Computed values

crystal & space group & system & method & result & measured \\
\hline
IrRhCu6 & P-6m2 & +1.6% biaxial strain in the (0001) plane & GGA-PBEsol & unit-cell edge length a 5.249 Å; unit cell dimension c 4.130 Å; theoretical density 11.40 g/cm3; average distance from each atom to its closest neighbor 2.556 Å; minimum distance from Cu to its nearest neighbors 2.550 Å; distance from Cu to its farthest first-shell neighbor 2.666 Å & - \\
1T-HfSe2 & No. 164 & - & HSE06 hybrid DFT & calculated lowest direct bandgap 2.152 eV & smallest direct gap 2.02 eV (1T, reflectivity) \\